First-principles data

1. beta-InSe in P63/mmc, sheet, 2 layers: LDA calculated bandgap 1.1 eV; vs measured: bulk InSe (P63/mmc): band gap = 1.34 eV (12 K, photoluminescence)
2. PdNi2Ge2 in Pm, (010) surface, 9.2 Å film: PBEsol electronic density of states near the Fermi level (within about 0.2 eV) 0.566 states/eV per atom
3. IrB2 in Pmmn, (100)-oriented surface, film thickness 6.3 Å: HSE06 vacuum work function 5.2 eV
4. YCuPb, (10-10) film, thickness: approx. 8 Å: PBEsol a 4.547 Å, length of lattice vector b 7.273 Å, mean distance to the closest neighbouring atom 2.766 Å, thickness d from the bottommost to the topmost atom 6.946 Å
5. Ti3Te2 in I4/mmm, V_Ti[0] (10-fold site), 45-atom cell, Ti-rich growth conditions: r2SCAN+rVV10 ΔEf 2.5 eV
6. Nb5Se2 in I4/mmm, sheet, layer count 1: MS-B86bl electronic density of states near the Fermi level (within about 0.2 eV) 0.778 states/eV per atom
7. ZrTaC2, (010) film, roughly 9 Å in thickness, outermost Ta sites occupied by W: r2SCAN vacuum work function 3.4 eV
8. Ta2MoCrN4 in P-6m2: PET-OMat-S (machine-learned potential) volume per atom 10 Å³/atom
9. BaPtO3 in C2/m: HSE06 (remark: doubtful) hole eff. mass (directional harmonic avg.) 2.024 mₑ
10. B2 CoAl: HSE06 electronic density of states near the Fermi level (within about 0.4 eV) 0.246 states/eV per atom
11. BaSr4Ca8 in C2/m, (110)-oriented surface, film thickness 10.3 Å: r2SCAN+SOC electronic density of states near the Fermi level (within about 0.2 eV) 1.318 states/eV per atom
12. GeO2 in Pnma, (001) surface, 12.2 Å film: PBEsol surface energy 1.6 J m⁻²
13. tetragonal scheelite BiVO4 in I41/a, (101) surface, 14.0 Å film: r2SCAN+D3(BJ)-ATM calculated bandgap 2.6 eV
14. CeOsSi3 in I4mm, (100)-oriented surface, film thickness 6.2 Å: PBEsol vacuum work function 4.2 eV
15. Mo8Ga40Ge in R-3: MS2 calculated E_LUMO − E_HOMO 0.000 eV
16. AuAg3In8 in Pm-3m, (111)-oriented surface, film thickness 7.6 Å: PBEsol (remark: doubtful) electronic density of states near the Fermi level (within about 0.2 eV) 0.290 states/eV per atom
17. Ag5Pd3Al in Imm2: r2SCAN heat of formation -0.2 eV per atom
18. ilmenite-type ZnGeO3 in R-3, Sc substituting for Zn, 1 in 8: HSE06 calculated largest eigenvalue gap in the neighborhood of the Fermi level 4.089 eV, calculated E_LUMO − E_HOMO 0.000 eV
19. D022 NbAl3, Fe_Nb, substituted fraction x = 1/9: HSE06 electronic density of states near the Fermi level (within about 0.4 eV) 0.104 states/eV per atom, spin polarization around the Fermi energy 29.34 %, total spin moment ms of the cell 2.585 Bohr magnetons, largest atomic spin magnetic moment 2.893 Bohr magnetons
20. Ba2CaTeO6, (110) film, about 12 Å thick, with S for the outermost O: HSE06 ionisation energy 5.3 eV
21. Ti4FePd3 in P4/mmm, (110)-oriented surface, film thickness 4.0 Å: PBEsol vacuum work function 4.2 eV
22. Ti2RuZn in P4/mmm, V_Zn[0], 32-atom supercell, elemental reference states: PET-MAD-S 1.6 (machine-learned potential) ΔEf 1.4 eV
23. Pd2GeSi in P2_1, (100)-oriented surface, film thickness 9.8 Å: BLYP (remark: doubtful: it includes the strain energy of another functional's geometry) surface energy 0.1 J m⁻²
24. BaPdZn2 in Cmcm, Ag_Pd, substituted fraction x = 1/8: PBEsol substitution energy 1.0 eV
25. Ti2Mo2CN in Imm2: PBEsol electronic density of states near the Fermi level (within about 0.2 eV) 0.839 states/eV per atom
26. BaSrGe3 in Cmcm, (001)-oriented surface, film thickness 8.4 Å: SG4 (remark: doubtful: it includes the strain energy of another functional's geometry) surface energy 0.6 J m⁻²
27. MoP2 in Cmc2_1, Gd_Mo, substituted fraction x = 1/12: r2SCAN (remark: doubtful: it includes the strain energy of another functional's geometry) substitution energy 1.3 eV
28. LaPt3Sb in I4mm, (100)-oriented surface, film thickness 8.3 Å: HSE06 vacuum work function 4.0 eV
29. Fe6NiGaN2 in Fm-3m, neutral Ni-on-Ga antisite, 40-atom cell: r2SCAN+rVV10 electronic density of states near the Fermi level (within about 0.4 eV) 0.762 states/eV per atom, spin polarization around the Fermi energy -71.48 %, total spin moment ms of the cell 63.92 Bohr magnetons, largest atomic spin magnetic moment 2.554 Bohr magnetons
30. θ-Al2O3 in C2/m, Pb substituting for Al (4-fold site), 1 in 16: r2SCAN+rVV10 (remark: doubtful: the cell isn't fully relaxed) total spin moment ms of the cell 1 Bohr magnetons, largest atomic spin magnetic moment 0.185 Bohr magnetons
31. Ir3Si in I4/mcm: HISS electronic density of states near the Fermi level (within about 0.4 eV) 0.339 states/eV per atom
32. KAlTi2O6 in C2/c, (100)-oriented surface, film thickness 8.4 Å: HSE06 calculated direct gap Eg,dir 2.416 eV